DFT results

Crystal & Symmetry & Case & Functional & Remark & Average volume per atom [Å³ per atom] & observed \\
\hline
PbCdSSe & Pmm2 & - & DFT-PBE & - & 27.5 & - \\
Sr3B2Cr3O12 & P-62m & - & PBE+U & - & 12.1 & - \\
body-centered tetragonal In & - & - & DFT-PBEsol & - & 25.6 & volume 25.49 Å³/atom (diffraction) \\
rock-salt PbTe & - & ε_biax = -0.5% in the (001) plane & DFT (LDA) & - & 31.8 & unstrained PbTe (Fm-3m): volume 33.73 Å³/atom (diffraction) \\
NbN & I41md & - & DFT-r2SCAN & - & 11.1 & NbN (Fm-3m): volume 10.47 Å³/atom (diffraction) \\
TiW & Pm-3m & - & PET-OMat-S (machine-learned potential) & - & 16.1 & - \\
Ge2SiC & Pmm2 & - & DFT-PBEsol & - & 16.7 & - \\
anatase TiO2 & I41/amd & +1% strain applied along the [110] axis & GFN1-xTB (tight binding) & - & 10.2 & unstrained TiO2 (I41/amd): volume 12.01 Å³/atom (diffraction) \\
TiP-type ZrAs & - & - & DFT-r2SCAN & - & 20.5 & volume 20.16 Å³/atom (diffraction) \\
FeCo4 & I4/mmm & +2% strain applied along the [100] axis & DFT-PBEsol & - & 10.6 & - \\
Ag2PdO2 & Immm & under an applied pressure of 4 GPa & WC & - & 12.9 & Ag2PdO2 (Immm) at ambient pressure: volume 13.56 Å³/atom (diffraction) \\
rock-salt ZrN & Fm-3m & - & PW91 & - & 12.2 & volume 11.99 Å³/atom (diffraction) \\
Fe2CoNi2 & R-3m & +1.5% biaxial strain in the (0001) plane & DFT-PBEsol & - & 10.9 & - \\
Zn3Sb2 & Pn-3m & - & PBE+D3 & - & 24.8 & - \\
PtSeTe & P3m1 & under an applied pressure of 0.5 GPa & rVV10 & - & 23.7 & - \\
Heusler FeCo2In & - & ε_biax = +1.5% in the (001) plane & PET-OMat-S (machine-learned potential) & - & 13.4 & unstrained FeCo2In (Fm-3m): volume 11.67 Å³/atom (diffraction) \\
RbLiF2 & C2/c & - & DFT-PBEsol & - & 15.5 & volume 15.92 Å³/atom (diffraction) \\
In8Se5S3 & P3m1 & - & r2SCAN+D3(BJ) & - & 28.4 & - \\
1T-HfS2 & P-3m1 & - & DFT (LDA) & - & 20.7 & - \\
LaVO3 & Pm-3m & - & SevenNet-l3i5 (machine-learned potential) & - & 12.4 & volume 11.96 Å³/atom (diffraction) \\
Pb3Zr2TiO9 & Cm & +1.5% strain applied along the [001] axis & CHGNet 0.3.0+D3(BJ) (machine-learned potential) & - & 14.2 & - \\
Ga4As3P & Cm & ε_biax = -2% in the (001) plane & DFT-PBEsol & - & 21.4 & - \\
MgZnO2 & Cm & - & DFT-PBE & doubtful: the cell isn't fully relaxed & 12.5 & - \\
Ag9In2Sn & P2/m & - & MACE-MPA-0 (machine-learned potential) & - & 19.2 & - \\
ZnGa2Se2Te2 & C2 & - & SevenNet-l3i5 (machine-learned potential) & - & 28.7 & - \\
Bi2O3 & Fd-3m & +1% biaxial strain in the (111) plane & PET-OMAD-S+D3(BJ) (machine-learned potential) & - & 16.7 & unstrained Bi2O3 (P-421c): volume 16.88 Å³/atom (diffraction) \\
SrPbTi2O6 & Fm-3m & +2% biaxial strain in the (001) plane & DFT-PBEsol & - & 12.3 & - \\
HfZr3C4 & Pm-3m & +2% uniaxial strain along [111] & SevenNet-0 (machine-learned potential) & - & 13.1 & - \\
GeSiCSn & Pmm2 & - & DFT-PBE & - & 18.7 & - \\
Ti6BSi2 & P-62m & ε_biax = +0.8% in the (0001) plane & DFT-PBE & - & 14.8 & unstrained Ti6BSi2 (P-62m): volume 14.86 Å³/atom (diffraction) \\
VWP2Cl2 & P-6m2 & - & PBE+D3(BJ) & - & 16.1 & - \\
Zr2Ti3N5 & I4/mmm & - & DFT-r2SCAN & - & 10.7 & - \\